DFT results

Compound; Space group; System; Theory; Cell volume per atom [Å3/atom]; experimental value
palladium dihydride (PdH₂); Fm-3m, #225; -; PBEsol; 7.1; -
zinc monoselenide (ZnSe); P6₃mc, #186; -0.8% uniaxial deformation along [11-20]; PBEsol; 22.3; unstrained ZnSe (F-43m): volume = 22.55 Å³/atom (diffraction)